Q: What does DFT (PBE) give for Au2Cl3Cs2I3 (Fmm2)?
A: The E_form is -0.98 eV/atom.

Task: estimate the PBEsol+D3 result for Mg2TlIn (F-43m) (remark: doubtful).
Answer: mean Fermi velocity ⟨vF⟩ 9.618 10⁵ m/s

Q: What does DFT (PBEsol) give for CoFeMn2 (P4/mmm)?
A: The net spin moment is 1.74 μB per atom.

Q: What does DFT (PBEsol) give for In2GaAl3N6 (Cm) (+1.6% uniaxial strain along [010])?
A: The electron effective mass m* is 0.19 m0.

Task: estimate the PBE+U result for EuGa2Se4 (Cccm).
Answer: V/N 27.6 Å^3/atom
When EuGa2Se4 (Fddd) is measured, the volume is 26.18 Å³/atom (diffraction).

Task: estimate the DFT (PBE) result for GeSi7W4 (Pm) ([100], [010] shear strain component = +1.8%).
Answer: theoretical bandgap 0.00 eV

Task: estimate the PBE+D3(BJ) result for CO4Si (Cmmm) (at a pressure of 20 GPa).
Answer: theoretical Eg (direct) 2.071 eV

Task: estimate the DFT (r2SCAN) result for As2Ga3Sb (Imm2).
Answer: theoretical bandgap 0.59 eV

Task: estimate the DFT (PBE) result for MoN2Ti (P3m1) (+2.4% biaxial (0001) strain at constant perpendicular cell length).
Answer: DOS within ~0.4 eV of EF 0.488 states/eV per atom, strain-induced change in total energy 21.78 meV/atom and direction-averaged in-plane stress σip (positive for tension) 14.04 GPa

Task: estimate the GFN1-xTB (tight binding) result for PdNi3Si4 (Pm) (+2.25% biaxial strain in the (100) plane) (remark: doubtful: it relaxed to a cell whose proportions differ from the given one's by over 8%).
Answer: V/N 14.6 Å^3/atom

Task: estimate the WC+SOC result for AuRbSe (Cmcm) (biaxially strained by +1.5% in the (001) plane).
Answer: theoretical Eg (direct) 1.854 eV

Q: What does DFT (PBEsol) give for MgO2Zn (P4mm) (+0.75% axial strain in the [001] direction)?
A: The average strain perpendicular to the loading direction is -0.231 %.

Q: What does PW91 give for LiBS2 (R3m) (at 4 GPa)?
A: The electron effective mass m* is 0.45 m0.

Task: estimate the MACE-MPA-0 (machine-learned potential) result for AlMn3Pt4 (Im-3m) (remark: not the ground state).
Answer: c11 174.0 GPa, c12 212.5 GPa and c44 112.0 GPa

Q: What does HSEsol give for cubic cadmium sulfide (F-43m)?
A: The theoretical Eg (direct) is 2.041 eV.
In the lab, it shows a band gap of 2.42 eV (sphalerite, 298 K).

Task: estimate the WC result for Nb2S2SeTe (P3m1).
Answer: DOS within ~0.2 eV of EF 1.022 states/eV per atom

Q: What does PET-OMat-S (machine-learned potential) give for Al2GaInSb4 (P1) (54% unlike-species pairs, P1 ordering)?
A: The E_form is -0.12 eV/atom.

Task: estimate the Tersoff (force field) result for Ge7Si5 (Cm) (biaxially strained by -1.2% in the (001) plane).
Answer: V/N 21.1 Å^3/atom

Q: What does PBE+D3(BJ) give for Al2O6SiZn (P-3m1) (at a pressure of 4.5 GPa)?
A: The direction-averaged hole mass mh (harmonic mean) is 1.368 m0.

Task: estimate the MACE-MPA-0 (machine-learned potential) result for Al3GaN6Sc2 (Cm) (+0.5% axial strain in the [100] direction).
Answer: strain-induced change in total energy 0.149 meV/atom and uniaxial stress σ (positive in tension) 0.974 GPa

Task: estimate the DFT-LDA result for GaP (gallium phosphide) (R-3m) (biaxially strained by -0.8% in the (10-10) plane).
Answer: V/N 19.9 Å^3/atom
In the lab, unstrained GaP (F-43m) shows a volume of 20.24 Å³/atom (diffraction).

Q: What does DFT (PBE) give for antiperovskite Ca3OSn (Pm-3m)?
A: The E_form is -1.63 eV/atom.

Q: What does DFT (r2SCAN) give for smithsonite (zinc carbonate) (R-3c) (+1.6% biaxial (0001) strain at constant perpendicular cell length) (remark: without LO-TO splitting)?
A: The highest optical phonon frequency at Γ is 1394 cm-1.
When unstrained ZnCO3 (R-3c) is measured, the highest zone-centre phonon is 1408 cm⁻¹ (powder, Raman).

Q: What does MACE-MPA-0 (machine-learned potential) give for GeSi (Ama2) ([001], [010] shear strain component = +3%)?
A: The lowest optical phonon frequency at Γ (imaginary shown as negative) is 83.39 cm-1.